Computed values

Al5P2As2Sb (space group I-4m2) was studied in DFT (r2SCAN) (remark: without LO-TO splitting), where its top optical phonon equals 435 cm-1. HfSn₂O₆ (space group P3̄1m) was studied in hybrid DFT (HSE06) (remark: without LO-TO splitting), where its top optical phonon equals 733 cm-1. Within DFT-PBEsol, Zn4InGaO7 (space group P63/mmc) (-3.6% biaxial strain in the (11-20) plane, other dimensions held) (remark: without LO-TO splitting) is found to have a top optical phonon of 694 cm-1. Within AM05, TiAu₄ (space group I4/m) (+2.4% biaxial strain in the (110) plane) (remark: without LO-TO splitting) is found to have a top optical phonon of 204 cm-1. Within DFT (r2SCAN), Mn₂CoSi (space group F4̄3m) (on the lattice of Mn2RuSi) (remark: doubtful: a control may not isolate what it is meant to, or may not be quite as described; without LO-TO splitting) is found to have a top optical phonon of 320 cm-1. Within PET-OMAD-S (machine-learned potential), Cd₂HgS₂Te (space group P3m1) (remark: without LO-TO splitting) is found to have a top optical phonon of 287 cm-1. Within PET-OMAD-S (machine-learned potential), B19 VPt (space group Pmma) (remark: without LO-TO splitting) is found to have a top optical phonon of 265 cm-1. MoVS₂Se₂ (space group P3m1) was studied in HSE06+D3(BJ) (remark: without LO-TO splitting), where its top optical phonon equals 470 cm-1. Cu2MgSnSSe3 (space group Cm) was studied in DFT-PBEsol (remark: without LO-TO splitting), where its top optical phonon equals 331 cm-1. Within PET-MAD-S 1.6 (machine-learned potential), Li₂CdSnBr₆ (space group R3) (remark: without LO-TO splitting) is found to have a top optical phonon of 227 cm-1. ordered Cd₀.₅Hg₀.₅S (space group R3m) (at 6 GPa) was studied in hybrid DFT (HSE06) (remark: without LO-TO splitting), where its top optical phonon equals 330 cm-1. nickel germanide (NiGe) (space group P6₃/mmc) was studied in BEEF-vdW (remark: without LO-TO splitting), where its top optical phonon equals 293 cm-1. Within hybrid DFT (HSE06), Rh₂AgSn (space group Fm3̄m) (remark: without LO-TO splitting) is found to have a top optical phonon of 202 cm-1. Within DFT-PBEsol, Mo₂TaNbC₄ (space group Pmm2) (remark: without LO-TO splitting) is found to have a top optical phonon of 668 cm-1. Within HSE06+D3(BJ), TiZr₂S₃Se₃ (space group P3m1) (on the lattice of HfZr2S3Se3) (remark: without LO-TO splitting) is found to have a top optical phonon of 346 cm-1. CaSiF6 (space group Fm-3m) was studied in r²SCAN+D4 (remark: without LO-TO splitting), where its top optical phonon equals 721 cm-1. Within hybrid DFT (HSE06), SrAuCuGe2 (space group I-4m2) (+2.25% biaxial strain in the (001) plane) (remark: without LO-TO splitting) is found to have a top optical phonon of 220 cm-1. InGa₃AsSb₃ (space group P3m1) (on the lattice of InGa3PSb3) was studied in DFT-PBEsol (remark: without LO-TO splitting), where its top optical phonon equals 249 cm-1. Within SevenNet-0 (machine-learned potential), In₂Ga₂As₃Sb (space group P3m1) (at 0.5 GPa) (remark: without LO-TO splitting) is found to have a top optical phonon of 218 cm-1. Within WC, tellurium (Te) (space group R3̄) (at 1 GPa) (remark: without LO-TO splitting) is found to have a top optical phonon of 127 cm-1. As measured, Te (P3221) at ambient pressure has a highest zone-centre phonon of 141 cm⁻¹ (Raman at room temperature). Within MACE-MPA-0 (machine-learned potential), KTlGe₂Br₆ (space group R3) (remark: without LO-TO splitting) is found to have a top optical phonon of 203 cm-1. aluminum monotelluride (AlTe) (space group R3̄m) was studied in r²SCAN+D3(BJ) (remark: without LO-TO splitting), where its top optical phonon equals 444 cm-1. β-PbO2 (space group P42/mnm) (+1.5% uniaxial strain along [100], other dimensions held) was studied in MACE-MPA-0 (machine-learned potential) (remark: without LO-TO splitting), where its top optical phonon equals 593 cm-1. In the lab, unstrained PbO2 (P42/mnm) shows a highest zone-centre phonon of 653 cm⁻¹ (Raman). HfTa3Nb4 (space group P4/mmm) was studied in PET-OMat-S (machine-learned potential) (remark: without LO-TO splitting), where its top optical phonon equals 178 cm-1.